In4CdAs4Se in R3m, #160 by r²SCAN -> formation energy -0.46 eV per atom
Mg2Au3 in I4/mmm by r²SCAN -> formation energy -0.53 eV per atom
ZrHfSb in Pnma, #62 by r²SCAN -> formation energy -0.65 eV per atom
alpha-CdSO4 in Pmn21 by r2SCAN+rVV10 -> formation energy -1.58 eV per atom; vs observed: formation enthalpy = -933.2 kJ/mol, or -1.612 eV/atom (powder, standard thermochemical table)
Cu4CdZnSn2S8 in P-42m by r²SCAN -> formation energy -0.55 eV per atom
samarium monoaluminate perovskite by r²SCAN -> formation energy -3.61 eV per atom; vs observed: formation enthalpy = -1790 kJ/mol (perovskite, 298 K)
wolframite-type zinc molybdenum oxide by r²SCAN -> formation energy -1.98 eV per atom; vs observed: ZnMoO4 (P-1): formation enthalpy = -1139.7 kJ/mol
HfSiAs in P4/nmm, #129 by r²SCAN -> formation energy -0.75 eV per atom
BaHo2Te4 in Pnma by r2SCAN+rVV10 -> formation energy -1.83 eV per atom
Sc2La2Ge2O in I4/mmm, #139 by r2SCAN+rVV10 -> formation energy -1.70 eV per atom
PdNiSb6 in C2/m, #12 by r2SCAN+rVV10 -> formation energy -0.18 eV per atom
cochromite (cobalt(II) chromite) by r2SCAN+U -> formation energy -2.13 eV per atom; vs observed: formation enthalpy = -1432.2 kJ/mol (spinel, 298 K)